MgZn3Te4 (I-42m, No. 121) was studied in DFT (PBE), where its calculated band-gap energy equals 1.5 eV. In experiments on MgZn3Te4 (alloy, F-43m), the band gap is 2.4 eV (UV-vis-NIR transmittance).